First-principles data

At the PET-OMat-S (machine-learned potential) level, Rb2KAg3Sb2 (space group R-3m) (-2% biaxial strain in the (10-10) plane) shows a volume per atom of 34.4 Å^3/atom.
According to SevenNet-0 (machine-learned potential), fcc Rh (+2% biaxial strain in the (110) plane) has a volume per atom of 14.5 Å^3/atom. Experimentally, unstrained Rh (Fm-3m) has a volume of 13.75 Å³/atom (diffraction).
At the PBEsol level, intermetallic Y₂MnCo₃ (space group #166) shows a volume per atom of 14.7 Å^3/atom.
At the PBEsol level, Nb2WTa5 (space group Imm2) shows a volume per atom of 17.3 Å^3/atom.
According to r2SCAN, HMnOI (space group #26) (-3% biaxial strain in the (010) plane) has a volume per atom of 16.3 Å^3/atom.
According to PET-OMat-S+D3(BJ) (machine-learned potential), C₆N₄ (space group #215) has a volume per atom of 6.4 Å^3/atom.
According to HSE06, intermetallic Ba₆CdAu (space group #139) has a volume per atom of 50.9 Å^3/atom.
According to r2SCAN, the niobium titanium carbide Nb₄TiC₃ (space group #194) has a volume per atom of 13.3 Å^3/atom.
At the r2SCAN-L level, YSc2SiC (space group P4/mmm) shows a volume per atom of 18.8 Å^3/atom.
At the PBEsol level, Cd₃STe₂ (space group #44) (-1% biaxial strain in the (001) plane) shows a volume per atom of 30.3 Å^3/atom.
At the PBEsol level, ordered Si₂.₅Ge₁.₅C (space group #8) shows a volume per atom of 16.5 Å^3/atom.
At the r2SCAN level, SiW2AlC2 (space group P63/mmc) shows a volume per atom of 11.4 Å^3/atom.
At the PET-OMat-S (machine-learned potential) level, intermetallic TiAl₇ (space group #225) (-1% biaxial strain in the (001) plane) shows a volume per atom of 16.1 Å^3/atom.
At the PBEsol+SOC level, Ba₃SiS₄O (space group #160) (at 0.5 GPa) shows a volume per atom of 26.7 Å^3/atom.
According to SevenNet-0 (machine-learned potential), intermetallic Fe₂PtGa₃ (space group #123) has a volume per atom of 13.4 Å^3/atom.
According to r2SCAN, 9R-BaGeO₃ has a volume per atom of 13.1 Å^3/atom.
At the HSE06 level, Hf₂TiSiC₄ (space group #156) (P3m1 order with 20% unlike pairs) shows a volume per atom of 13.7 Å^3/atom.
At the PBEsol level, intermetallic Nb₆FePd (space group #200) shows a volume per atom of 16.3 Å^3/atom.
At the PET-OMat-S (machine-learned potential) level, ordered LiSrAs₀.₇₅P₀.₂₅ (space group #6) shows a volume per atom of 23.1 Å^3/atom.
According to r2SCAN, ScInGaAlAs₄ (space group #6) has a volume per atom of 25.6 Å^3/atom.
At the rev-vdW-DF2 level, SOI2 (space group P21/c) (at 1 GPa) shows a volume per atom of 28.0 Å^3/atom.
According to PBEsol, intermetallic Pd₃Pt₂Ni₃ (space group #160) has a volume per atom of 13.3 Å^3/atom.
At the rev-vdW-DF2 level, HfZr₂S₅Te (space group #1) (+2% biaxial strain in the (001) plane) shows a volume per atom of 24.8 Å^3/atom.
According to PET-OMat-S (machine-learned potential), the cobalt silicide Co₃Si (space group #63) has a volume per atom of 10.7 Å^3/atom.
According to PBEsol, LaAlP₂O₆ (space group #166) has a volume per atom of 11.4 Å^3/atom.
At the PBEsol level, the manganese niobium oxide MnNbO₃ (space group #167) (spins ferromagnetic) shows a volume per atom of 11.4 Å^3/atom.
At the HSE06 level, Cs2InBiI6 (space group Fm-3m) (-3% biaxial strain in the (111) plane) shows a volume per atom of 50.4 Å^3/atom.
According to LDA, intermetallic PdCu₂Al (space group #123) has a volume per atom of 12.4 Å^3/atom.
According to PBEsol, ordered ZnSn₀.₅Ge₀.₅As₀.₅Sb₁.₅ (space group #1) (at 1.5 GPa) has a volume per atom of 27.3 Å^3/atom.
At the HSE06 level, intermetallic MoCo₄Ga₃ (space group #123) shows a volume per atom of 11.6 Å^3/atom.
At the PET-OMat-S (machine-learned potential) level, PdPt4Ni3 (space group I4/mmm) shows a volume per atom of 13.9 Å^3/atom.
According to r2SCAN, the palladium telluride PdTe (space group #225) (+1.5% biaxial strain in the (001) plane) has a volume per atom of 22.1 Å^3/atom. Measurements on unstrained PdTe (P63/mmc) find a volume of 21.17 Å³/atom (diffraction).